Simulation summary

Q: What does HSE06 give for moganite (SiO2) [C2/c]?
A: The computed smallest direct gap is 8.03 eV.
Experimentally, SiO2 (P42/mnm) has an optical gap of 8.75 eV (single crystal, 290 K, optical absorption threshold).

Task: estimate the HSE06 result for silver titanate (Ag$_{2}$TiO$_{3}$) [C2/m].
Answer: computed smallest direct gap 2.43 eV, computed band gap in the presence of spin-orbit coupling 2.41 eV, density ρ 6.48 g/cm^3 and ΔE vs. competing phases 23 meV atom⁻¹